Calculations on SiGeO4 (Cc) (+1.6% biaxial strain in the (001) plane) with rigid-ion Morse (force field) (remark: doubtful) yield a direction-averaged in-plane stress σ_ip (positive for tension) of 3.487 GPa.
Calculations on Hf2Zr3TaCu2 (#107) with r2SCAN yield an electronic density of states near the Fermi level (within about 0.4 eV) of 0.868 states/eV per atom, a Γ-point frequency of the computational cell's topmost phonon branch of 199.0 cm⁻¹ and a mixing energy relative to HfZr2Cu and HfTa2Cu in the P4/mmm structure of 21.75 meV/atom.
Calculations on Ta2AgPdAl2 (C2/m) with PBEsol yield a calculated VBM–CBM gap of 0.00 eV.
With r2SCAN, we obtain for HfTaZn (#46) a V/N of 17.8 A^3/atom.
Calculations on ScAu4 (#87) with PBEsol yield an electronic density of states near the Fermi level (within about 0.2 eV) of 0.274 states/eV per atom.
With optB88-vdW, we obtain for Ti3MoC2N2 (#65) (remark: doubtful: it includes the strain energy of another functional's geometry) an E_form of -1.23 eV atom⁻¹.
Calculations on TaV3Ge2C2 (#156) with HISS yield a calculated VBM–CBM gap of 0.00 eV.
Measurements on PbMoO4 (I41/a) find a highest zone-centre phonon of 876 cm⁻¹ (tetragonal wulfenite, powder, Raman spectroscopy). Calculations on wulfenite (lead molybdate) with r2SCAN (remark: without LO-TO splitting) yield an ω_max(Γ) of 884 cm⁻¹.
In the lab, unstrained Ba3Y4O9 (R3) shows a band gap of 5.59 eV (powder, diffuse reflectance). Calculations on Ba3Y4O9 (#148) (in the Ba3In4O9 lattice) with PBE0-1/3 yield a calculated VBM–CBM gap of 6.90 eV.
With PBEsol, we obtain for Cs2NaTaTeSe3 (#8) a bulk modulus B of 14 GPa.
Calculations on CsRb3TeHI (Imm2) (+4.5% shear strain between [100] and [010]) with HSE06 yield a calculated minimum direct band gap of 2.844 eV.
With PET-OMAD-S (machine-learned potential), we obtain for CaMgSc4In6 (#12) a bulk modulus B of 57 GPa.
With LDA, we obtain for MgCu2PbTe4 (#121) (remark: without LO-TO splitting) an ω_max(Γ) of 284 cm⁻¹.
Calculations on Cd4SSe2Te (R3m) with MACE-MPA-0 (machine-learned potential) yield a bulk modulus B of 39 GPa.
Calculations on Ba3GeO5 (#215) with PBEsol (remark: without LO-TO splitting) yield an ω_max(Γ) of 718 cm⁻¹.
Calculations on B2 cobalt monosilicide (ε_[001] = +0.5%, uniaxial) with PET-OMat-S (machine-learned potential) yield an energy difference ΔE with respect to the unstrained lattice of 0.037 meV/atom and a uniaxial stress σ (positive in tension) of 0.154 GPa.